Br3ClCsCu2Tl (P1, #1), (001) in-plane biaxial strain of -1.2%
functional: r2SCAN+D4
theoretical band gap: 2.85 eV

HfAuCu (P4/nmm)
functional: HSE12+SOC
theoretical band gap: 0.00 eV

Al3MnMo2 (Cmmm, #65)
functional: HSE06
remark: not the ground state
theoretical band gap: 0.00 eV

WRu5Al4 (P4/mmm)
functional: WC
theoretical band gap: 0.00 eV

B2InP2Sb (P3m1, #156)
functional: SCAN
theoretical band gap: 0.00 eV

AlGeP (R3m, #160)
functional: RS-DDH
theoretical band gap: 1.05 eV

Rh4S3Sc4Te (P-43m, #215)
functional: r²SCAN
remark: doubtful: the gap is so narrow that the bands may be crossed or inverted
theoretical band gap: 0.02 eV

Ba3Ga4Si4Sr (P-6m2, #187)
functional: HSE06
theoretical band gap: 0.00 eV

O6STe (R-3, #148), constrained to the TeSeO6 lattice
functional: GW (G0W0 from HSE06)
theoretical band gap: 2.80 eV

Pt (Fm-3m), +1% uniaxial strain along [111]
functional: r2SCAN+rVV10
theoretical band gap: 0.00 eV
measured: unstrained Pt (Fm-3m): band gap 0 eV (a metal, no gap)

HfTiGe2O8 (Cmmm)
functional: HSE06
theoretical band gap: 3.10 eV

WSSe (P-3m1), -2.4% biaxial strain in the (0001) plane, other dimensions held
functional: evGW0@r2SCAN
theoretical band gap: 1.38 eV
measured: WSSe (P3m1): optical gap 1.89 eV (film, 1 layer, 4 K, reflectance contrast and photoluminescence)